sodium bifluoride (#58), Hg incorporated on the Na sublattice, 1-in-8 replacement
functional: DFT (LDA)
computed widest gap near the Fermi level: 3.876 eV
computed gap between filled and empty levels: 0.026 eV

GaAl₄BP₆ (#1)
functional: hybrid DFT (HSE06)
computed widest gap near the Fermi level: 1.822 eV
computed gap between filled and empty levels: 1.822 eV

In₅Al₂P₇ (#1), Zn incorporated on the In sublattice (site 2 of 5), 1-in-10 replacement
functional: DFT (LDA)
computed widest gap near the Fermi level: 1.007 eV
computed gap between filled and empty levels: 0.000 eV

Ga₄Al₃Sb₇ (#146)
functional: r²SCAN+D4
computed widest gap near the Fermi level: 1.057 eV
computed gap between filled and empty levels: 1.057 eV

CaCu₂GeS₄ (#121), Se incorporated on the S sublattice, 1-in-16 replacement
functional: hybrid DFT (HSE06)
computed widest gap near the Fermi level: 2.350 eV
computed gap between filled and empty levels: 2.350 eV

Hf₂ZrSn₂Se₁₀ (#164), neutral Zr antisite on the Sn site, 45-atom simulation cell
functional: DD-RSH-CAM
computed widest gap near the Fermi level: 0.754 eV
computed gap between filled and empty levels: 0.754 eV

KCu3Se2 (C2/m)
functional: DFT (r2SCAN)
computed widest gap near the Fermi level: 0.389 eV
computed gap between filled and empty levels: 0.389 eV

SnGe₈Si₃ (#6), neutral Si antisite on the Ge site (site 8 of 8), 24-atom simulation cell
functional: hybrid DFT (HSE06)
computed widest gap near the Fermi level: 0.673 eV
computed gap between filled and empty levels: 0.673 eV

Sb₂SeTe₂ (#2), S incorporated on the Se sublattice (3-fold site), 1-in-6 replacement
functional: r²SCAN+D3(BJ)-ATM
computed widest gap near the Fermi level: 0.331 eV
computed gap between filled and empty levels: 0.331 eV
measured: undoped Sb2SeTe2 (R-3m): band gap 0.34 eV (296 K, optical transmission)

Ga₃Al₄N₇ (#12), neutral Ga vacancy (site 2 of 2), 42-atom simulation cell
functional: hybrid DFT (HSE06)
computed widest gap near the Fermi level: 3.211 eV
computed gap between filled and empty levels: 0.000 eV
net spin moment of the cell: 3 μB
largest spin moment on one atom: 0.303 μB

NaTl₂AlF₆ (#225)
functional: DD-RSH-CAM
computed widest gap near the Fermi level: 7.430 eV
computed gap between filled and empty levels: 7.430 eV

Na₄RuH₆ (#167), Fe incorporated on the Ru sublattice, 1-in-4 replacement
functional: hybrid DFT (HSE06)
computed widest gap near the Fermi level: 3.360 eV
computed gap between filled and empty levels: 3.360 eV